HSE06 predicts that Ti2Co2SiGe in Pm (Pm order with 58% unlike pairs) (remark: doubtful: it includes the strain energy of another functional's geometry) has a relative energy taking the Pmc21 atomic ordering with 25% unlike-species pairs as zero of -0.913 meV per atom.

SevenNet-l3i5+D3(BJ) (machine-learned potential) predicts that CuAlSSe in Pc (P1 order with 50% unlike pairs) has a bulk modulus K of 77 GPa.

PBEsol gives Bi₂NiSc in P4/nmm (with the lattice vectors of GdNiBi₂) a DOS near EF (about ±0.2 eV) of 0.648 states/eV per atom.

LDA gives Ti₅HfC₄ in P3m1 (under an applied pressure of 8 GPa) a DOS near EF (about ±0.2 eV) of 0.342 states/eV per atom.

vdW-DF2 gives Cd₃Ni₂Zr in P6/mmm a formation energy from the elements of 0.2 eV/atom.

revTPSS predicts that Ga₂InSc₂N₅ in R3m (remark: doubtful: it includes the strain energy of another functional's geometry) has a formation energy from the elements of -0.8 eV/atom.

PET-OMat-S (machine-learned potential) predicts that Al₂Ta₅W in P4̄m2 has an isotropic shear modulus μ (Hill approximation) of 68.15 GPa, a modulus of elasticity (Hill average) of 182.5 GPa, an elastic tensor component C11 of 281.8 GPa, an elastic tensor component C12 of 157.9 GPa, an elastic tensor component C13 of 128.5 GPa and an elastic tensor component C33 of 310.8 GPa.

PBEsol gives Ag4La3SbO4S4 in I4mm a formation energy from the elements of -1.7 eV/atom.

HSE06 predicts that C40 CrSi2 in P6222 (-0.75% biaxial strain in the (0001) plane) has a cell volume per atom of 11 Å^3/atom. In experiments on unstrained CrSi2 (P6422), the volume is 12.02 Å³/atom (diffraction).

PBEsol predicts that Pd₄NbTi in C2/m (with the lattice vectors of TiVPd₄) has a calculated band gap of 0.0 eV.

optB88-vdW predicts that BiAgS in P1 has a cell volume per atom of 27 Å^3/atom.

HSE12s gives LuC₂ in C2/c (with the lattice vectors of GdC₂) a calculated band gap of 0.0 eV. In experiments on unstrained LuC2 (I4/mmm), the band gap is 0 eV (a metal, no gap).

HISS gives a nanosheet of Mo₂WS₆ (under an in-plane biaxial strain of +3%) a valence band maximum below the vacuum level of 6.4 eV.

HSE06 predicts that GdKTe₂ in R3̄m has a maximum site-projected spin moment of 6.884 μ_B.

mBEEF gives trirutile VTa₂O₆ (+2% biaxial strain in (100), no Poisson relaxation) (remark: not the ground state) a maximum site-projected spin moment of 2.558 μ_B, an energy relative to the unstrained structure of 13.30 meV per atom and a ⟨σ∥⟩ (tension positive) of 9.008 GPa.

optB88-vdW gives NaCsBr₂ in P4/nmm (biaxially strained by -0.75% in the (001) plane) a hole effective mass mh* harmonically averaged over directions of 1.290 m0.